1. As2 In3 P1 (I-4m2), biaxially strained by -1.5% in the (001) plane: LDA (VWN) calculated electronic band gap 0.00 eV; vs experiment: unstrained As2 In3 P1 (alloy, F-43m): band gap 0.7 eV (0 K, transmission edge and photoluminescence)
2. ferroelectric orthorhombic HfO₂: HSE06@PBE calculated electronic band gap 6.23 eV; vs experiment: HfO2 (amorphous): band gap 5.7 eV (electron energy loss spectroscopy)